In2B2AlP5 (space group R3m) by PBE (remark: doubtful: it includes the strain energy of another functional's geometry) => formation energy -0.01 eV per atom
Zn₂SnGeO₆ (space group R3), (0001) in-plane biaxial strain of +1.6%, no out-of-plane cell relaxation by PBEsol => mean distance to the nearest neighbour 1.966 Å, shortest distance from Zn to its first shell of neighbours 2.005 Å, longest distance from Zn to its first shell of neighbours 2.026 Å
GdSeS (space group P4/nmm) by PBE => formation energy -1.69 eV per atom
InGa3SeS3 (space group P3m1), +0.8% biaxial strain in the (0001) plane by LDA => volume 22.8 Å³ per atom
PbCuTe2 (space group P4/mmm) by PW91 => density of states within about 0.2 eV of the Fermi level 0.661 states/eV per atom
KAgTe (space group P4/nmm), +1.5% uniaxial deformation along [100], cell otherwise fixed by PBEsol => calculated band gap 0.69 eV
TaNbCN (space group Pmm2), +2.4% equibiaxial strain in (010) by PET-OMat-S (machine-learned potential) => volume 11.7 Å³ per atom
Ta4WC5 (space group C2/m) by PBEsol => density 14.86 g/cm³, mean distance to the nearest neighbour 2.196 Å, lattice constant a 10.38 Å, lattice constant b 3.124 Å, lattice constant c 7.667 Å, β of the conventional cell 119.5 °
Ni (space group Fm-3m) by PBE+SOC => density of states within about 0.2 eV of the Fermi level 1.579 states/eV per atom, mean Fermi velocity 2.897 10⁵ m/s, largest spin moment on one atom 0.621 μB; vs experiment: ordered moment = 0.6 μB (for Ni, reduced to saturation at 0 K)
Sn₃N₄ (space group P31c) by PBE => elastic constant C33 177.2 GPa, elastic constant C44 42.52 GPa
Sc₂InAl₃Cd₃O₁₂ (space group Cm) by HSEsol => calculated smallest direct gap 3.361 eV
VSn₂S₆ (space group P3̄m1), +2% equibiaxial strain in (0001) by HSE03 => largest spin moment on one atom 1.161 μB
beta-TaRu by PET-OMAD-S (machine-learned potential) => energy relative to the P4/mmm structure 10.11 meV/atom
SnSi₂ (space group Cm) by HSEsol => calculated smallest direct gap 0.497 eV
CaCu5-type YCu₅ (space group P6/mmm), -0.5% equibiaxial strain in (0001) by PBEsol => volume 14.3 Å³ per atom; vs experiment: unstrained YCu5 (P6/mmm): volume = 14.76 Å³/atom (diffraction)
WPdSi (space group I4mm), constrained to the WGeSi lattice by PBE => mean distance to the nearest neighbour 2.611 Å, mean distance from the Pd site to its 10 nearest neighbours 2.695 Å
Li4NbO4 (space group I4/m) by MACE-MPA-0 (machine-learned potential) => volume 11.0 Å³ per atom
TaW₂MoS₈ (space group P6̄m2) by PBEsol => density of states within about 0.4 eV of the Fermi level 0.173 states/eV per atom
CdCr₂S₄ thiospinel, (001) in-plane biaxial strain of +2.25%, no out-of-plane cell relaxation by PET-OMat-S (machine-learned potential) => energy relative to the unstrained cell 9.940 meV/atom, mean in-plane stress, positive in tension 3.518 GPa
Cd₂ZnSSe₂ (space group Cm), (100) in-plane biaxial strain of +2%, no out-of-plane cell relaxation by Stillinger-Weber (force field) => energy relative to the unstrained cell 8.824 meV/atom, mean in-plane stress, positive in tension 2.743 GPa
Mg₂CrAs₂O₉ (space group Iba2) by PBE+U => largest spin moment on one atom 2.210 μB
ordered Sn₀.₁₂₅Si₀.₈₇₅C (space group P3m1), (0001) in-plane biaxial strain of +2.4%, no out-of-plane cell relaxation by r²SCAN+SOC => electron effective mass 0.38 electron masses
cubic BP, uniaxially strained by -1% along [110] by PBE (remark: without LO-TO splitting) => highest zone-center phonon 812 cm⁻¹; vs experiment: unstrained BP (zinc blende, F-43m): highest zone-centre phonon = 794 cm⁻¹ (300 K, Raman scattering)
Cu₃AuBr₄ (space group I4/mmm) by PBE => volume 21.2 Å³ per atom